Calculated properties

1. In2ZnSnO4 in P-3m1: MACE-MPA-0 (machine-learned potential) (remark: doubtful: it relaxed to a cell whose proportions differ from the given one's by over 8%) bulk modulus 36 GPa
2. Au2Ag3In3 in Pmm2: MACE-MPA-0 (machine-learned potential) bulk modulus 65 GPa
3. CsCl-type TaMo, using the WMo cell parameters: DFT-PBE bulk modulus 286 GPa
4. InGaAlN3 in P3m1: DFT-PBE bulk modulus 156 GPa
5. RbTa2O5 in Cmmm: SevenNet-0 (machine-learned potential) bulk modulus 164 GPa
6. cubic perovskite yttrium orthoaluminate: DFT-PBEsol bulk modulus 214 GPa [experiment: YAlO3 (GdFeO3-type perovskite, Pnma): bulk modulus = 192 GPa (isothermal, from high-pressure compression)]
7. BiAsTe2 in P3m1: MACE-MPA-0+D3(BJ) (machine-learned potential) bulk modulus 47 GPa
8. cubic SrVO3 in Pm-3m, at 12 GPa: SevenNet-l3i5 (machine-learned potential) bulk modulus 259 GPa
9. In3Cu5O4 in C2/m: SevenNet-0 (machine-learned potential) bulk modulus 62 GPa
10. TaVGe2 in R-3m: PET-OMat-S (machine-learned potential) (remark: not the ground state) bulk modulus 140 GPa
11. rock-salt tin(II) selenide in Fm-3m: DFT-PBE bulk modulus 49 GPa [experiment: SnSe (Pnma): bulk modulus = 31 GPa (isothermal)]
12. HgZn3Se4 in P3m1: DFT-r2SCAN bulk modulus 60 GPa
13. Pb3SnS4 in Cmmm: PET-OMat-S (machine-learned potential) bulk modulus 53 GPa
14. B1 tin carbide: DFT (LDA) bulk modulus 154 GPa
15. Ti3InN4 in Pm-3m: DFT-PBE bulk modulus 237 GPa
16. Mo in Im-3m: DFT-PBE bulk modulus 261 GPa [experiment: bulk modulus = 261 GPa (bcc)]
17. Fe3NiB2 in Fmm2: MACE-MPA-0 (machine-learned potential) bulk modulus 224 GPa
18. NbVO5 in Cc: PET-OMat-S (machine-learned potential) bulk modulus 100 GPa
19. Al (aluminum) in Fm-3m, face-centered cubic starting structure: DFT (LDA) bulk modulus 84 GPa [experiment: bulk modulus = 72 GPa (298 K)]
20. MnFeB8 in C2/m: PET-OMat-S (machine-learned potential) bulk modulus 265 GPa
21. LiCuPbN2 in P-4m2: DFT-PBE bulk modulus 86 GPa
22. TiO2 (titania) in P42/mnm, using the SnO2 cell parameters: DFT-PBEsol (remark: doubtful) bulk modulus 97 GPa [experiment: unstrained TiO2 (rutile, P42/mnm): bulk modulus = 216 GPa (isothermal)]
23. Ca3NP in Pm-3m: DFT-PBEsol bulk modulus 68 GPa
24. Sr3BPO3 in P63/mmc: DFT-PBEsol bulk modulus 60 GPa
25. MoTaW2 in P4/mmm: EAM (force field) bulk modulus 265 GPa
26. fcc elemental silver: PBE+SOC bulk modulus 91 GPa [experiment: bulk modulus = 105 GPa]
27. 6H-zinc(II) sulfide in P63mc, relaxed from P63mc polymorph 1: MACE-MPA-0 (machine-learned potential) bulk modulus 70 GPa [experiment: ZnS (sphalerite, F-43m): bulk modulus = 77.1 GPa (298 K, adiabatic, from single-crystal constants)]
28. CdZn2S3 in P63mc: Stillinger-Weber (force field) bulk modulus 82 GPa
29. ordered In0.5Ga0.5Sb in P3m1: DFT-PBEsol bulk modulus 46 GPa
30. RuCo2NiSi8 in C2/m: GFN1-xTB (tight binding) bulk modulus 136 GPa
31. ordered Cd0.5Zn0.5S0.75Se0.25 in P3m1: Stillinger-Weber (force field) bulk modulus 74 GPa
32. InS in Fm-3m: PBE+D3 bulk modulus 61 GPa